| Formula | Space group | System | measured | Functional | Atomic volume [Å³/atom] |
|---|---|---|---|---|---|
| black P | Cmce | -1.5% uniaxial strain along [100] | unstrained P (Cmce): volume 19.03 Å³/atom (293 K, diffraction) | LDA | 17.7 |
| Al4GaN5 | Immm | - | - | PET-OMat-S (machine-learned potential) | 8.7 |
| CuSnSeS2 | C2/m | - | - | r²SCAN+rVV10 | 23.0 |
| Al2Ga2P3As | P3m1 | - | - | PET-OMat-S (machine-learned potential) | 21.5 |
| CaCuAl | I4/mmm | - | - | PBEsol | 21.0 |
| KSe8 | I4/mmm | - | - | AM05 | 35.6 |
| PtSi4C4Sn | P3m1 | +1% biaxial strain in the (11-20) plane | - | r²SCAN | 12.9 |
| RbO2Cl | Cmcm | - | - | r²SCAN+D4 | 19.7 |
| SnPd2Ba | C2/m | - | - | PET-MAD-S 1.6 (machine-learned potential) | 25.8 |
| NiCaAsN | P4/nmm | - | - | BEEF-vdW | 15.4 |
| NiTiGe | Pnma | - | - | rev-vdW-DF2 | 14.0 |
| Cs2LiMoF6 | Fm-3m | - | - | PBEsol | 15.8 |
| CuLuSe2 | C2/m | - | - | PBEsol | 21.3 |
| ZrTi2Sr3O9 | P-3m1 | under biaxial strain of -2.4% in the (0001) plane | - | r²SCAN | 12.3 |
| Ni2ZrP2 | I4/mmm | - | - | PBEsol | 12.7 |
| MgZn5Se6 | Cm | - | - | WC | 23.6 |
| InGd3O | P-4m2 | - | - | HSE06 | 22.7 |
| α-arsenic tritelluride | C2/m | under uniaxial strain of -3% in the [001] direction | unstrained As2Te3 (C2/m): volume 28.35 Å³/atom (300 K, diffraction) | HSE06+D3(BJ) | 26.1 |
| HfH2S2 | C2/m | - | - | r²SCAN+D3(BJ) | 19.2 |
| CoHfGe2Si2 | R3m | - | - | AM05 | 15.8 |
| AlW | P4/nmm | - | - | HSE06 | 15.3 |
| Zr2AuAs4 | P-4m2 | - | - | OFR2 | 19.3 |
| B2Al4P3As3 | P3m1 | - | - | mBEEF | 18.6 |
| AgHfSi | P-6m2 | - | - | PBEsol | 16.7 |